C in Fd3̄m, under biaxial strain of -2% in the (001) plane
functional: LDA
electron effective mass: 0.40 m₀
experimental value: unstrained C (diamond, Fd-3m): electron mass = 0.386 m_e (single crystal, conductivity, time-resolved cyclotron resonance)

CuAu-ordered InGaP₂, under biaxial strain of +1% in the (001) plane
functional: PBEsol
electron effective mass: 0.08 m₀
experimental value: InGaP2 (alloy, F-43m): electron mass = 0.092 m_e (film, optically detected cyclotron resonance)

zinc-blende CdTe in F-43m, -1.5% biaxial strain in the (110) plane
functional: PBE
electron effective mass: 0.07 m₀
experimental value: unstrained CdTe (zincblende, F-43m): electron mass = 0.1 m_e (300 K)

ScInN₂ in P4̄m2, under biaxial strain of +0.5% in the (001) plane
functional: PBE
electron effective mass: 0.26 m₀

zinc-blende AlAs in F-43m
functional: r²SCAN
electron effective mass: 0.32 m₀
experimental value: electron mass = 0.35 m_e (zincblende, X minimum)

GaAlSb₂ in P4̄m2
functional: LDA
electron effective mass: 0.11 m₀

GaBP₂ in P3m1
functional: MS2
electron effective mass: 0.32 m₀

Ca₂ZnN₂ in I4/mmm
functional: GLLB-SC
remark: doubtful
electron effective mass: 1.33 m₀

NaCl-type SrSe, -1.6% strain applied along the [110] axis
functional: LDA
remark: doubtful
electron effective mass: 0.34 m₀

Cd2ZnSeTe2 in I-4m2
functional: r²SCAN
electron effective mass: 0.10 m₀

InAl₂PAs₂ in I4̄m2, under biaxial strain of +1.5% in the (001) plane
functional: LDA
electron effective mass: 0.10 m₀

rock-salt MgS in Fm3̄m
functional: PBEsol
electron effective mass: 0.34 m₀

K₂PtBr₄ in P4/mmm, under biaxial strain of -2% in the (001) plane
functional: LAK
electron effective mass: 0.61 m₀

wurtzite CdSe in P6₃mc
functional: rSCAN
electron effective mass: 0.09 m₀
experimental value: electron mass = 0.13 m_e (at Γ)

InAlN₂ in R3m
functional: LAK
electron effective mass: 0.19 m₀

moissanite-6H (SiC)
functional: GFN1-xTB (tight binding)
electron effective mass: 0.61 m₀
experimental value: electron mass = 0.61 m_e (6H)

In2GaN3 in Immm, on the lattice of Sc2GaN3
functional: vdW-DF-cx
electron effective mass: 0.27 m₀

B3 BeTe
functional: PBE
electron effective mass: 0.35 m₀

ScAlN₂ in P4̄m2
functional: PBEsol
electron effective mass: 0.61 m₀

CdInAlO₄ in R3m
functional: PBE+D4+U
electron effective mass: 0.22 m₀

anatase (TiO₂), at a pressure of 5 GPa
functional: LDA
electron effective mass: 0.49 m₀
experimental value: TiO2 (anatase, I41/amd) at ambient pressure: electron mass = 1 m_e (approximate)

B1 BaSe
functional: optB88-vdW
electron effective mass: 0.39 m₀

AlBN₂ in P4̄m2, (110) in-plane biaxial strain of +2%, no out-of-plane cell relaxation
functional: PBEsol
electron effective mass: 0.43 m₀

PbSb2O6-type SrSb₂O₆
functional: GLLB-SC
electron effective mass: 0.50 m₀